DFT results

| Crystal | Symmetry | System | Method | V/N [Å³ per atom] | lab value |
|---|---|---|---|---|---|
| pyrochlore Hg2Nb2O7 | - | - | MACE-MPA-0 (machine-learned potential) | 13.8 | - |
| TiNiSi2 | P4/mmm | -1% biaxial strain in the (001) plane | PET-OMat-S (machine-learned potential) | 12.7 | - |
| nickel monosilicide | Pmmn | +2.4% (100) biaxial strain | DFT (PBEsol) | 11.4 | unstrained NiSi (Pnma): volume 12.09 Å³/atom (diffraction) |
| In2 P2 Pb1 | Cmcm | uniaxially strained by +1.6% along [100] | DFT (PBE) | 26.7 | - |
| Ga4 La2 Ni1 Pd1 | Amm2 | uniaxially strained by +1% along [010] | DFT (PBEsol) | 20.0 | - |
| MgSnN2 | P3m1 | - | PBE+D3(BJ) | 14.1 | - |
| C1 Fe1 O2 Sr1 | P4/mmm | +2.4% (100) biaxial strain | DFT (PBEsol) | 11.8 | - |
| Mg2CdCl6 | C2/m | - | PET-OMAD-S+D3(BJ) (machine-learned potential) | 21.8 | - |
| beta-gallium monosulfide | - | +1.5% (0001) biaxial strain | PBE+D3 | 22.6 | unstrained GaS (P63/mmc): volume 21.57 Å³/atom (diffraction) |
| C1 N1 Nb1 W1 | Pmma | -4.5% (001) biaxial strain | DFT (r2SCAN) | 9.9 | - |
| Ga2 La1 O6 Y1 | R32 | under 15 GPa pressure | PET-OMAD-S (machine-learned potential) | 10.6 | - |
| Li2 Mg1 | Fd-3m | - | DFT (r2SCAN) | 20.0 | - |